DFT-r2SCAN gives tetragonal lithium zinc nitride (space group #82) a V/N of 9.8 A^3/atom. In experiments on LiZnN (F-43m), the volume is 9.67 Å³/atom (diffraction).
DFT-r2SCAN gives triclinic PtXeF8 (space group #2) a V/N of 15.7 A^3/atom.
DFT-r2SCAN predicts that hexagonal ThRu3B2 (space group #191) (spin polarization neglected) has a V/N of 13.5 A^3/atom. In experiments on ThRu3B2 (P6/mmm), the volume is 13.54 Å³/atom (diffraction).
DFT-r2SCAN predicts that orthorhombic Sr3Bi2Mn2O9 (space group #42) has a V/N of 14.4 A^3/atom.